DFT results

[PET-OMat-S (machine-learned potential)] Hg5SeTe4 in #160: B0 = 33 GPa
[HISS] FeSi in #191: calculated VBM–CBM gap = 0.00 eV [experiment: FeSi (P213): band gap = 0.06 eV (electrical transport)]